Simulation summary

Measurements on unstrained InAs (F-43m) find a bulk modulus of 58 GPa. InAs in P63mc, no. 186 (in the unit cell of InSb) was studied in SevenNet-l3i5 (machine-learned potential), where its bulk modulus equals 13 GPa.
LiCoGa2 in Fm-3m was studied in GGA-PBEsol, where its bulk modulus equals 120 GPa.
Within MACE-MPA-0 (machine-learned potential), CdMnSeTe in I-4m2 (remark: not the ground state) is found to have a bulk modulus of 39 GPa.
Within PET-OMat-S (machine-learned potential), FePd3Cu3Al in P-4m2, no. 115 is found to have a bulk modulus of 149 GPa.
Within GGA-PBEsol, Al3SbAs2 in P3m1, no. 156 is found to have a bulk modulus of 64 GPa.
As measured, CuSbS2 (Pnma) has a bulk modulus of 49 GPa (single crystal, synchrotron single-crystal XRD in neon). CuSbS2 in R-3m, no. 166 was studied in PET-OMat-S (machine-learned potential), where its bulk modulus equals 73 GPa.
RbGeBr2I in P4/mmm, no. 123 was studied in PET-OMAD-S (machine-learned potential), where its bulk modulus equals 23 GPa.
Sn2GeSi in P3m1 was studied in GFN1-xTB (tight binding), where its bulk modulus equals 65 GPa.
Within MACE-MPA-0 (machine-learned potential), L10 NiCu in P4/mmm is found to have a bulk modulus of 152 GPa.
Within PET-OMat-S (machine-learned potential), Sc5AlN6 in P31m, no. 157 is found to have a bulk modulus of 158 GPa.
Within MACE-MPA-0 (machine-learned potential), TiPt7Si8 in Pm is found to have a bulk modulus of 179 GPa.
Within PET-OMat-S (machine-learned potential), W2MoO9 in Cmmm, no. 65 is found to have a bulk modulus of 164 GPa.
Within SevenNet-l3i5 (machine-learned potential), ZrCoP in P-62m, no. 189 is found to have a bulk modulus of 177 GPa.
In the lab, unstrained TlBr (Pm-3m) shows a bulk modulus of 22.4 GPa. rocksalt TlBr in Fm-3m, no. 225 (in the unit cell of TlCl) was studied in PBE+SOC, where its bulk modulus equals 27 GPa.
Within MACE-MPA-0 (machine-learned potential), VMn2Tl in Fm-3m, no. 225 is found to have a bulk modulus of 107 GPa.
Within PET-OMat-S (machine-learned potential), InAlTe3 in P63/mmc is found to have a bulk modulus of 40 GPa.
Measurements on SiO2 (P41212) find a bulk modulus of 16.4 GPa (α-cristobalite, 298 K, adiabatic, Voigt-Reuss-Hill average). alpha-cristobalite SiO2 was studied in GGA-PBE, where its bulk modulus equals 15 GPa.
Within SevenNet-0 (machine-learned potential), Hf2CuAl in P3m1, no. 156 is found to have a bulk modulus of 79 GPa.
MgZnSSe in R3m was studied in RPBE, where its bulk modulus equals 54 GPa.
NbIr6Ge6 in P6/mmm, no. 191 was studied in MACE-MPA-0 (machine-learned potential), where its bulk modulus equals 235 GPa.
Rb2KNbO8 in I-42m, no. 121 was studied in GGA-PBEsol, where its bulk modulus equals 32 GPa.
MnFe2PdNi2 in Cm, no. 8 was studied in SevenNet-l3i5 (machine-learned potential), where its bulk modulus equals 142 GPa.
Within MACE-MPA-0 (machine-learned potential), NiAg2Hg in C2/m is found to have a bulk modulus of 84 GPa.
Within LDA, HgZnS2 in P63mc is found to have a bulk modulus of 70 GPa.